{"compound": "NaCl-type LaSb", "method": "PBEsol, Reuss's bound at 300 K", "Reuss bulk modulus at 300 K by PBEsol [GPa]": 55, "measured": "bulk modulus = 71.5 GPa (powder, high-pressure X-ray diffraction)"}
{"compound": "BiLa3O4F4", "space_group": "P-43m", "method": "r²SCAN", "magnetic moment [μB/atom]": 0.00}
{"compound": "Na3BO3", "space_group": "Pnnm", "method": "r²SCAN", "calculated least direct gap [eV]": 3.61}
{"compound": "Ti2B2N", "space_group": "R-3m", "method": "r2SCAN+rVV10", "calculated band gap [eV]": 0.00}
{"compound": "CsBF4", "space_group": "I4/mcm", "method": "r2SCAN, of the electrons alone, at long wavelengths", "refractive index": 1.369, "birefringence": 0.003, "measured": "CsBF4 (barite type, Pnma): refractive index = 1.36 (at 589 nm, single value)"}
{"compound": "Pb2NaIO6", "space_group": "P21/c", "method": "r2SCAN+rVV10", "volume [Å³/atom]": 13.8}
{"compound": "KTl3F4", "space_group": "P4mm", "method": "vdW-DF-cx", "magnetic moment [μB/atom]": 0.00}
{"compound": "Ca2GeH2", "space_group": "I4/mmm", "method": "r2SCAN+rVV10", "density [g/cm³]": 3.01, "energy above competing phases [meV/atom]": 101, "cohesive energy [eV/atom]": 3.26, "states at Fermi level [per eV per atom]": 0.13}